Crystal, Symmetry, Case, Theory, Remark, Result, experimental value
Sr2AuP, R-3m, -, r2SCAN, -, E_f -1.0 eV atom⁻¹, -
VCu2S4, #111, +2.4% biaxial strain in the (001) plane, optB88-vdW, -, DOS near E_F (about ±0.2 eV) 0.801 states/eV per atom; strain energy 7.068 meV atom⁻¹; average in-plane stress (σ_xx + σ_yy)/2 (tensile > 0) 2.096 GPa, -
SrAg2PtGe, I4mm, -, r2SCAN, -, E_f -0.4 eV atom⁻¹, -
anti-CdI2-type dititanium oxide, -, +2% uniaxial strain along [1-100], OFR2, -, "DOS near E_F (about ±0.2 eV) 0.341 states/eV per atom; average Fermi velocity 3.970 10⁵ m/s; strain energy 4.466 meV atom⁻¹; σ (uniaxial, tension positive) 5.594 GPa", -
Li2ScGaTe4, I-4, -, SCAN+rVV10, doubtful, m_h* (harmonic average over directions) 1.039 m₀, -
silver aluminum selenide, #84, -, r2SCAN, -, atomic volume 30 A^3/atom, AgAlSe2 (I-42d): volume 23.83 Å³/atom (diffraction)
InSc2Se, #166, -, r2SCAN, -, in-plane ρ_0 × λ (⊥ c) 17.01 10⁻¹⁶ Ω m²; ρ × λ parallel to the c axis 17.87 10⁻¹⁶ Ω m², -
Cs2CdS2, Ibam, -0.8% biaxial strain in the (010) plane, r2SCAN, -, lattice parameter a 7.370 Å; lattice parameter b 14.12 Å; cell length c 6.712 Å; ρ_calc 4.206 g cm⁻³; average nearest-neighbor distance 2.974 Å; shortest Cs nearest-neighbour distance 3.563 Å, -
ZnPt2Sc3, #123, -, PBEsol, without LO-TO splitting, highest phonon wavenumber at q = 0 (without LO–TO splitting) 284 cm-1, -
Bi2SnSe2Te2, #160, "+1.6% biaxial strain in the (0001) plane, other dimensions held", rVV10, -, average nearest-neighbor distance 3.032 Å; shortest Bi nearest-neighbour distance 2.950 Å; maximum first-shell bond length around bismuth 3.284 Å, -
Ga6NP4As, #146, -, r2SCAN+D3(BJ)+SOC, -, atomic volume 19 A^3/atom, -
LaRh2Zn3, P6/mmm, -, HSEsol, -, calculated electronic band gap 0.0 eV, -